Calculated properties

At the r²SCAN level, Zr<sub>4</sub>CoNi (I422, #97) shows a V/N of 18.2 Å3/atom. In the lab, VF5 (Pnma) at ambient pressure shows a volume of 14.16 Å³/atom (diffraction). At the SevenNet-l3i5+D3(BJ) (machine-learned potential) level, VF<sub>5</sub> (P4/n, #85) (under 6 GPa) shows a V/N of 11.2 Å3/atom. According to GGA-PBEsol, NaHgSbSe<sub>4</sub> (I-4, #82) has a V/N of 32.1 Å3/atom. In the lab, Li2UO4 (Pnma) shows a volume of 11.73 Å³/atom (diffraction). According to r²SCAN-L, Li<sub>2</sub>UO<sub>4</sub> (I4/mmm, #139) has a V/N of 13.9 Å3/atom. At the r²SCAN+SOC level, MoHfTaC<sub>3</sub> (Imm2, #44) shows a V/N of 11.2 Å3/atom. According to PET-OMat-S (machine-learned potential), Al<sub>4</sub>PAs<sub>2</sub>Sb (I-42m, #121) has a V/N of 24.3 Å3/atom. At the r²SCAN level, Mg2Cd3ZnSe6 (C222) shows a V/N of 26.9 Å3/atom. At the r²SCAN+D3(BJ) level, LaBrI<sub>2</sub> (P2<sub>1</sub>/m, #11) shows a V/N of 36.3 Å3/atom.